Calculated properties

Calculations on Ir1 Pt1 (I41/amd, tetragonal) with vdW-DF2 yield a Debye characteristic temperature from elastic data of 277.4 K.

Calculations on Bi1 C2 La6 Sb1 (Fm-3m, cubic) with DFT-HSE06 yield a calculated E_g of 0.00 eV.

With DFT-PBEsol, we obtain for Ca2 In1 O6 W1 (Fm-3m, cubic) a mean atomic volume of 13.0 Å³ per atom.

With optB88-vdW, we obtain for Ir1 P1 Te1 (Pmn21, orthorhombic) a mean atomic volume of 20.1 Å³ per atom.

With DFT-PBEsol, we obtain for Ba1 Cd2 Ge2 Li2 (R-3m, rhombohedral) (uniaxially strained by +2% along [1-100], zero transverse strain) a near-Fermi-level density of states (DOS, window half-width ≈ 0.2 eV) of 0.263 states/eV per atom, an E_strained − E_unstrained of 2.476 meV per atom and a uniaxial stress (tension positive) of 1.898 GPa.

Calculations on Ga1 Pd1 Pt2 Sc4 (R-3m, rhombohedral) (uniaxially strained by +1.5% along [0001], zero transverse strain) with DFT-r2SCAN yield an average distance from each atom to its closest neighbor of 2.841 Å, a shortest Sc–X distance (X in the first shell) of 2.824 Å and a longest Sc–neighbour distance in the first coordination sphere of 3.309 Å.

With HSEsol, we obtain for C22H24S2 (P-1, triclinic) (under 2 GPa) a conduction-band effective mass of 4.01 m₀.

Calculations on Mo3 Ru5 (P4/mmm, tetragonal) with DFT-HSE06 yield a mean atomic volume of 14.5 Å³ per atom.

With DFT-PBEsol, we obtain for Na1 Pb2 Rb1 Sb2 (P3m1, trigonal) a bulk modulus B_0 of 21 GPa.

Calculations on ordered Mg1.5Hg0.5Au (P4/mmm, tetragonal) with DFT-r2SCAN yield a formation energy of -0.50 eV/atom.

Calculations on Cs2 F6 Mo1 (P-3m1, trigonal) with DFT (LDA) yield a magnetization M of 0.22 μ_B/atom.

Calculations on Li1 Rh1 Si2 (P4/nmm, tetragonal) with DFT-r2SCAN yield a near-Fermi-level density of states (DOS, window half-width ≈ 0.2 eV) of 0.254 states/eV per atom.

With OFR2, we obtain for WInOI4 (C2/m) (remark: doubtful: the average over energy may be far from the value at the Fermi level itself, and can even change the other way) a near-Fermi-level density of states (DOS, window half-width ≈ 0.2 eV) of 0.652 states/eV per atom.

Calculations on N2 Ta1 Ti2 V1 (P4mm, tetragonal) (-1.5% equibiaxial strain in (100), other strain components zero) with DFT-PBEsol yield a near-Fermi-level density of states (DOS, window half-width ≈ 0.2 eV) of 0.464 states/eV per atom, an E_strained − E_unstrained of 9.959 meV per atom and an average of the two in-plane principal stresses (tension taken as positive) of -9.086 GPa.

Calculations on Ag3 Al4 Mg2 Pd1 (P1, triclinic) with DFT-r2SCAN yield a near-Fermi-level density of states (DOS, window half-width ≈ 0.2 eV) of 0.259 states/eV per atom.

With HSE12s, we obtain for Cu3 S1 Se3 V1 (R3m, rhombohedral) a mean atomic volume of 22.5 Å³ per atom.

Calculations on Ge2 Mn1 Se4 (C2/m, monoclinic) (spin spiral, turn angle 120°) with optB86b-vdW (remark: doubtful) yield an energy relative to the solution from a ferromagnetic initial guess of 17.50 meV per Mn atom.

Calculations on As1 Ru1 S1 (P21, monoclinic) with DFT-PBEsol yield an orientationally averaged effective hole mass (harmonic average) of 0.959 m₀.

With DFT-HSE06, we obtain for Ga2Al4N3P3 (Cm) (+2% biaxial strain in the (100) plane) a calculated E_g of 1.15 eV.

Calculations on Zn4S3Se (P-4m2) with DFT-PBEsol yield a formation energy of -0.77 eV/atom.

Calculations on B1 Sb2 Sc4 (I4/mmm, tetragonal) with N12 yield a mean atomic volume of 20.8 Å³ per atom.

Calculations on In3AlP2Sb2 (Amm2) with DFT-HSE06 (remark: doubtful: it includes the strain energy of another functional's geometry) yield an energy relative to the ordered Fmm2 structure of 2.055 meV per atom.

Calculations on Au2 Co2 O6 Te1 (C2/m, monoclinic) with DFT-PBEsol yield a magnetization M of 0.53 μ_B/atom.

Calculations on Co4 Ir1 (C2/m, monoclinic) (uniaxial strain ∥ [100]: -0.8%) with DFT-PBEsol yield a magnetization M of 1.18 μ_B/atom.

Calculations on 2H-TaSe2 (P63/mmc) (+2.4% uniaxial strain along [1-100]) with DFT-r2SCAN yield a near-Fermi-level density of states (DOS, window half-width ≈ 0.2 eV) of 0.788 states/eV per atom.

With SCAN+rVV10, we obtain for Ag1 Cd1 Y1 (C2/m, monoclinic) a mean atomic volume of 22.3 Å³ per atom.

With DFT-r2SCAN, we obtain for Cr1 Pd6 Rh1 (P4/mmm, tetragonal) (remark: not the ground state; doubtful) a near-Fermi-level density of states (DOS, window half-width ≈ 0.2 eV) of 1.159 states/eV per atom, a spin polarization near E_F of 56.90 %, a G_VRH of 68.25 GPa, a Young's modulus (Voigt–Reuss–Hill average) of 181.8 GPa, an elastic constant C11 of 298.7 GPa and an elastic constant C12 of 94.23 GPa.

Calculations on Au1 Li1 O4 Sr2 (P4/mmm, tetragonal) (+1% biaxial strain parallel to (001)) with TASK yield a calculated E_g (direct) of 2.148 eV.

Calculations on Se4 Sn2 Te2 Ti1 (C2/m, monoclinic) with PBEsol+DMFT yield a largest persistent d-electron local moment in the paramagnet of 0.112 μ_B, a max. instantaneous d moment of 1.460 μ_B and a quasiparticle mass enhancement factor m*/m_b of 1.054.

Calculations on Cd1 Mg1 S3 Zn1 (P63mc, hexagonal) with HSE12 yield a calculated E_g (direct) of 3.228 eV and an orientationally averaged effective hole mass (harmonic average) of 0.678 m₀.

Calculations on Zr3Pd2Cu (Cmmm) (on the lattice of Zr3Co2Cu) with DFT-PBEsol yield a near-Fermi-level density of states (DOS, window half-width ≈ 0.2 eV) of 1.039 states/eV per atom.

Measurements on GaS (P63/mmc) find a smallest direct gap of 2.92 eV (modulated reflectance at room temperature). Calculations on GaS (I4/mmm) with DFT-HSE06 yield a calculated E_g (direct) of 2.416 eV.